Compound & Space group & Case & Theory & Remark & net magnetic moment μ [μ_B/atom] & experiment \\
\hline
KTiTe2 & R3m & on the lattice of KZrTe2 & PBEsol & - & 0.24 & - \\
PdPtCo2 & P4/mmm, No. 123 & AFM, alternating (100) planes & HSE06 & - & 0.00 & - \\
Ni2SSe & P-4m2 & on the lattice of Pt2SSe & GAM & doubtful & 0.06 & - \\
Pt4MnSc & F-43m, No. 216 & - & LDA & - & 0.76 & - \\
Hg2CuTi-type CoMn2Ge & - & uniaxial [110] strain of +3.6% & TM & doubtful & 0.75 & unstrained CoMn2Ge (F-43m): saturation moment per atom = 0.7475 μB (polycrystal, 5 K, SQUID) \\
ReLi2I6 & P-31m, No. 162 & - & r2SCAN+rVV10 & not the ground state & 0.33 & - \\
RuPt2AgCu4 & R-3m & +0.5% biaxial strain in the (11-20) plane & PBEsol & - & 0.24 & - \\
L10 PdFe & P4/mmm & - & PBEsol & not the ground state & 0.00 & PdFe (alloy, Fm-3m): saturation moment per atom = 1.685 μB (magnetic induction) \\
cubic Laves phase Co2Y & Fd-3m, No. 227 & (111) biaxial strain, ε = +0.8% & PBEsol & - & 0.57 & unstrained Co2Y (amorphous): saturation moment per atom = 1.07 μB (per Co atom, extrapolated to 0 K) \\
Co4Fe4SiGe3 & Cc, No. 9 & - & HSE12s & doubtful: the cells may be in different spin or electronic states, so their differences needn't come from the stated change & 1.50 & - \\
U3O8 & Cmmm & started as Cmmm & rVV10+U & - & 0.22 & - \\
Cu2AgCo3 & P3m1, No. 156 & - & PBEsol & - & 0.79 & - \\